First-principles data

KYGeS4 [P2_1] | HSE | computed widest DOS gap near the Fermi level EF 3.555 eV | computed E_gap (HOMO-LUMO) 3.555 eV [lab value: band gap 3.15 eV]